DFT-r2SCAN gives the (102) face of Be2SnSiP4 in I-4 a surface energy of 1.11 J/m2.
DFT-r2SCAN predicts that Na3La9O3(BO3)8 in P-62m has a formation energy of -3.22 eV/atom.
r2SCAN+U predicts that SrBi3Fe3TiO12 in R3 has a volume of 12.4 Å³/atom.
RPBE predicts that the (101) face of Fe5Co6Al in Immm has a surface energy of 2.31 J/m2.
r2SCAN+rVV10 predicts that rocksalt titanium nitride has a shear modulus of 206 GPa and a Young's modulus of 504 GPa. In the lab, it shows a shear modulus of 192 GPa (cubic) and a Young's modulus of 340 GPa.
DFT-r2SCAN predicts that Sr8Fe3N8 in C2/m has a bulk modulus of 66 GPa.
r2SCAN+rVV10 gives FeGa in P4/mmm a magnetic moment of 0.00 μB/atom.
an estimate of Ce³⁺'s light (r2SCAN+U ΔSCF and a learned potential's force constants) gives α-hexacelsian (barium aluminosilicate) an estimated Stokes shift of Ce³⁺ of 0.16 eV and an estimated width of each of Ce³⁺'s two emission bands at 300 K of 160 meV.
DFT-r2SCAN predicts that the (001) face of NaCuTe in P4/nmm has an ionization potential of 2.89 eV.
G0W0@r2SCAN predicts that Mg2ZnTe3 in Cc has a theoretical band gap by G0W0 of 3.51 eV.
r2SCAN+U predicts that Cu15Mg8CoO32 in C2/m has a formation energy of -1.25 eV/atom.
DFT-HSE06 gives Ba3Lu4O9 in R3 a theoretical band gap of 5.03 eV. Experiment gives it a band gap of 5.64 eV (powder, diffuse reflectance).
r2SCANh gives Y8Sc18SnN27 in P-3m1 a density of 5.05 g/cm³ and an energy above competing phases of 71 meV/atom.
DFT-r2SCAN predicts that the (109) surface of Fe5Pt4 in I4/mmm has an adsorption energy of whole H2S in r2SCAN of -0.63 eV.
DFT-HSE06 gives CsAs3O8 in C2/c a theoretical band gap of 4.69 eV.
r2SCAN+rVV10 predicts that Sr8VMn15Sb16 in Cm has a density of 5.28 g/cm³, an energy above competing phases of 17 meV/atom and a cohesive energy of 3.57 eV/atom.